Computed values

* (001) scheelite-type ZrGeO4 surface, 10.7 Å film: GGA-PBE E_vac − E_VBM 7.50 eV
* CdI2-type HfSe2, 2D form, 1 layer: PBE0@PBE calculated E_g (direct) 3.088 eV; vs experiment: bulk HfSe2 (1T, P-3m1): smallest direct gap = 2.02 eV (reflectivity)
* trigonal ordered W0.5Mo0.5N in P3m1, no. 156, neutral Mo vacancy (V_Mo) (site 1 of 2), 32-atom cell, from the pure elements: GGA-PBEsol ΔE_f 0.90 eV
* Co3NiSi2 in P21/m, (010) surface, 7.3 Å film: revPBE WF 4.56 eV
* (110) orthorhombic HfSnS4 surface in Imma, no. 74, 10.2 Å film: GGA-PBE E_vac − E_VBM 6.20 eV
* monoclinic MoPtS3Se in Pm, no. 6, 2D form, 1 layer: r2SCAN+rVV10 calculated E_g (direct) 0.477 eV
* orthorhombic ScZrCo2In in Cmmm, no. 65: GGA-PBEsol (remark: doubtful: it includes the strain energy of another functional's geometry) enthalpy of formation -0.32 eV atom⁻¹
* (11-20) α-LiAlO2 surface, 8.5 Å film: r²SCAN CBM depth below vacuum 1.98 eV
* (001) tetragonal Sr2AgO4 surface in I4/mmm, no. 139, 18.7 Å film: WC (remark: doubtful) DOS within ~0.2 eV of E_F 0.179 states/eV per atom
* (100) tetragonal Cu2As surface in P4/nmm, no. 129, 3.7 Å film: GGA-PBE WF 4.87 eV
* monoclinic MgAl5 in C2/m, no. 12: BLYP DOS within ~0.4 eV of E_F 0.406 states/eV per atom
* hexagonal Gd2O3 in P-3m1, (0001) surface, 5.8 Å film: GGA-PBE largest local spin magnetic moment μ_spin 6.883 Bohr magnetons